When CaHo2Ni2 (C2/m) is calculated with DFT-r2SCAN, the V/N is 23.2 Å³/atom. When PbThSe3 (Pnma) is calculated with r2SCAN+rVV10, the V/N is 28.0 Å³/atom. We ran r2SCAN+rVV10 on AgTaTe3 (Cmcm) and found that its V/N is 25.7 Å³/atom. We ran optB86b-vdW on Br2CSc2 (P-3m1, trigonal) and found that its V/N is 19.8 Å³/atom. When KLi4Nb5O10 (P-6m2, hexagonal) is calculated with DFT-r2SCAN, the V/N is 10.1 Å³/atom. We ran BEEF-vdW on Pd2PtSc3Sm3 (P-62m, hexagonal) and found that its V/N is 23.9 Å³/atom. We ran DFT-r2SCAN on Mo5Sn (Cmcm) (no spin) and found that its V/N is 17.2 Å³/atom. We ran DFT-r2SCAN on H2O2Sr (Pnma, orthorhombic) and found that its V/N is 11.6 Å³/atom. When Ni2Sb2TbZr (P-4m2, tetragonal) is calculated with DFT-r2SCAN, the V/N is 20.0 Å³/atom. We ran r2SCAN+rVV10 on Br6Pb2Pd (P2_1/c, monoclinic) and found that its V/N is 28.8 Å³/atom. When As2Ni4Yb (P4_2/mnm, tetragonal) is calculated with DFT-r2SCAN, the V/N is 13.7 Å³/atom. We ran r2SCAN+rVV10 on AgI3In2 (R-3, rhombohedral) and found that its V/N is 33.8 Å³/atom. When M'-O4TaY is calculated with DFT-r2SCAN, the V/N is 12.3 Å³/atom. Experimentally, it has a volume of 12.25 Å³/atom (diffraction). When Ti2IrAu2 (I4/mmm) (no spin) is calculated with r2SCAN+rVV10, the V/N is 16.0 Å³/atom. When BaSm2PtO5 (P4/mbm) is calculated with DFT-r2SCAN, the V/N is 14.7 Å³/atom. When it is measured, the volume is 14.64 Å³/atom (diffraction). When ILaSn (C2/m, monoclinic) is calculated with r2SCAN+rVV10, the V/N is 36.9 Å³/atom. We ran DFT-r2SCAN on As2LaNi2 (I4/mmm, tetragonal) and found that its V/N is 17.4 Å³/atom. When BaGa2Pd2 (P2_1/c, monoclinic) is calculated with DFT-r2SCAN, the V/N is 22.9 Å³/atom. When CaPd6Bi (Pmma) is calculated with DFT-r2SCAN, the V/N is 17.1 Å³/atom. We ran DFT-r2SCAN on In2O2(CO3) (Cm) and found that its V/N is 11.3 Å³/atom. We ran r2SCAN+rVV10 on GaLaMg (P-62m, hexagonal) and found that its V/N is 25.3 Å³/atom. In experiments on it, the volume is 25.56 Å³/atom (diffraction). We ran r2SCAN+rVV10 on SrY4Pt4Au (Cmcm) and found that its V/N is 23.1 Å³/atom. When Cl2PY2 (R-3m, rhombohedral) is calculated with rev-vdW-DF2, the V/N is 24.4 Å³/atom. We ran DFT-r2SCAN on Ac2GdLaO6 (Pm, monoclinic) and found that its V/N is 16.9 Å³/atom.